r²SCAN+SOC gives Ba2 O6 Sb1 V1 (Fm-3m, No. 225) (remark: doubtful: the run may have ended in a false, metastable or unconverged electronic or spin state) a calculated band gap of 0.00 eV.
HSE06 predicts that PbSn2ZnS4 (Cm) has a calculated band gap of 1.62 eV.
Experiment gives unstrained ZrAs (P63/mmc) a band gap of 0 eV (metallic, no gap). HSE12 predicts that TiP-type ZrAs (P6<sub>3</sub>/mmc, No. 194) (strained +1.8% in shear between [11-20] and [0001]) has a calculated band gap of 0.00 eV.
evGW@r²SCAN gives Ga2 S2 Se1 (Cm, No. 8) a calculated band gap of 2.73 eV.
HSE06 gives O2 W1 (Fm-3m, No. 225) (ε<sub>biax</sub> = -0.5% in the (001) plane) a calculated band gap of 0.00 eV.
evGW0@r²SCAN predicts that Cd1 Hg2 Mg1 Se4 (I-42m, No. 121) (+1.6% axial strain in the [100] direction) has a calculated band gap of 0.96 eV.
GW (G0W0@PBE) gives Li7 O6 Ta1 (R3, No. 146) (+1.2% axial strain in the [0001] direction) a calculated band gap of 6.67 eV.
PBEsol gives ordered AlAs<sub>0.2</sub>Sb<sub>0.8</sub> (R3m, No. 160) a calculated band gap of 0.42 eV.
HSE06 gives Ni1 Si1 Ta1 (P-6m2, No. 187) a calculated band gap of 0.00 eV.
LDA gives Co4 Pt5 (I4/mmm, No. 139) a calculated band gap of 0.00 eV.
HSE06 gives Be7 Cd1 S5 Se3 (P3m1, No. 156) (ε<sub>biax</sub> = +1% in the (0001) plane) a calculated band gap of 2.95 eV.
HSEsol gives Pt5 S3 Se5 Te2 (P3m1, No. 156) (ε<sub>biax</sub> = -1% in the (0001) plane) a calculated band gap of 0.00 eV.
revPBE0 gives Ba1 O2 Zn1 (R-3m, No. 166) (at 2 GPa) a calculated band gap of 4.71 eV.
HSE06 predicts that Ge2 Si3 Sn1 (P3m1, No. 156) (-2.4% axial strain in the [0001] direction) has a calculated band gap of 0.51 eV.
HISS predicts that SrCdF4 (I41/a) (on the lattice of SrZnF4) has a calculated band gap of 7.69 eV.
Measurements on WB (Cmcm) find a band gap of 0 eV (a metal, no gap). PBEsol gives beta-WB a calculated band gap of 0.00 eV.